DFT results

r2SCAN meta-GGA run on Ag1 Al3 As2 Te2 (space group P-4m2) finished: D_calc = 4.64 g/cm3, decomposition energy (negative if stable) = 34 meV atom⁻¹, cohesive energy (E_coh) = 3.49 eV atom⁻¹
r2SCAN meta-GGA run on Cs2Pt3S4 (space group Fmmm) finished: G = 11 GPa, elastic modulus = 28 GPa
HSE06 hybrid DFT run on barite-type BaSeO₄ finished: calculated band gap Eg = 6.2 eV
r2SCAN meta-GGA run on BaGa4 (space group I4/mmm) finished: total magnetic moment per atom = 0.0 μ_B/atom
r2SCAN meta-GGA run on B1 Mg3 N3 (space group P6₃/mmc) finished: V/N = 12 Å3/atom; vs lab value: volume 12.46 Å³/atom (diffraction)
r2SCAN meta-GGA run on Bi2Al4O9 (space group Pbam) finished: V/N = 12 Å3/atom; vs lab value: volume 11.91 Å³/atom (300 K, diffraction)
r2SCAN meta-GGA run on Co5 Ga1 Mn4 (001) (space group P4/mmm) finished: work function = 4.4 eV
HSE06+D3 run on half-Heusler HfNiSn finished: V/N = 18 Å3/atom; vs lab value: volume 18.77 Å³/atom (diffraction)
r2SCAN meta-GGA run on Br1 Ca4 F1 N2 (space group R-3m) finished: K0 = 67 GPa
r2SCAN+DMFT at 600 K with U = 9 eV and a fixed double counting run on CCTO (CaCu₃Ti₄O₁₂), u: 9.0, double counting: fixed, kelvin: 600 finished: magnetic-ion character at the poorer band edge in DMFT, set to 0 if gapless or if a wide band determines the gap = 33 %
r2SCAN meta-GGA run on Ga1 S2 Y4 (space group Cmcm) finished: V/N = 24 Å3/atom
the RPA on the bulk modulus (on r2SCAN's orbitals) run on Ba2 F2 O2 (space group C2/m) finished: random phase approximation (RPA) bulk modulus B = 69 GPa
r2SCAN meta-GGA run on MnFeGa (space group P63/mmc), (21-30) surface finished: surface energy γ = 1.8 J m⁻²
r2SCAN meta-GGA run on Be1 Ca1 H1 Sb1 (space group P3m1) finished: V/N = 17 Å3/atom
r2SCAN+rVV10 run on Ag1 Bi1 Li2 (space group F-43m) finished: K0 = 47 GPa
r2SCAN meta-GGA run on Hg1 Mg4 O5 (space group C2/m) finished: G = 74 GPa, elastic modulus = 191 GPa
r2SCAN meta-GGA run on inverse Heusler Mn₂CoSi finished: total magnetic moment per atom = 0.8 μ_B/atom
diffusion Monte Carlo on cohesion (with LDA's fixed nodes) run on RbTe4 (space group P21/c) finished: diffusion Monte Carlo cohesive energy = 2.471 eV atom⁻¹
r2SCAN meta-GGA run on Al1 Ga3 N4 (space group Pm) finished: ΔEf = -0.9 eV atom⁻¹
r2SCAN meta-GGA run on N3 P1 Ti1 (space group C2/c), no spin finished: G = 122 GPa, elastic modulus = 309 GPa
r2SCAN meta-GGA run on ScIrO4 (space group P2/c), (101) surface finished: surface energy γ = 1.3 J m⁻²
HSE06 hybrid DFT run on verneite (Na₂Ca₃Al₂F₁₄) finished: calculated band gap Eg = 9.6 eV
r2SCAN+rVV10 run on Ag2 Hg1 S2 Sn1 Te2 (space group C2) finished: calculated band gap Eg = 0.2 eV
r2SCAN+rVV10 run on Co1 Fe3 Ga1 (space group Cm) finished: total magnetic moment per atom = 1.9 μ_B/atom
DFT (PBEsol) run on chalcopyrite CuBSe₂ (space group I-42d) finished: K0 = 102 GPa
HSE06 hybrid DFT run on Be3 O4 Sr1 (space group P-62c) finished: calculated band gap Eg = 5.7 eV
r2SCAN+rVV10 run on Ba1 Mn1 S4 Sn1 (space group Fdd2) finished: K0 = 37 GPa
r2SCAN meta-GGA run on Mn2Al5 (space group P63/mmc), (10-10) surface finished: work function = 4.3 eV
r2SCAN meta-GGA run on Ba1 Sb2 Th1 (space group R-3m) finished: ΔEf = -1.3 eV atom⁻¹
r2SCAN meta-GGA run on tetragonal Na₃PS₄ (101), another cut (remark: may be polar) finished: surface energy γ = 0.6 J m⁻²
r2SCAN+rVV10 run on Mo1 S8 W3 (space group P-6m2) finished: V/N = 18 Å3/atom
r2SCAN+rVV10 run on As5 La1 O9 (space group Cm) finished: D_calc = 4.45 g/cm3, decomposition energy (negative if stable) = 277 meV atom⁻¹, cohesive energy (E_coh) = 4.52 eV atom⁻¹